How well do first-principles methods describe FeGa2S4 (P-3m1)?

### Volume
| source | value | notes |
|---|---|---|
| r2SCAN+rVV10 | 19.95 Å³/atom | calculated |
| rVV10 | 19.34 Å³/atom | calculated |
| rev-vdW-DF2 | 19.86 Å³/atom | calculated |
| DFT (r2SCAN) | 20.6 Å³/atom | calculated |
| DFT (LDA) | 17.7 Å³/atom | calculated |
| vdW-DF-cx | 18.46 Å³/atom | calculated |
| lab | 19.91 Å³/atom | diffraction |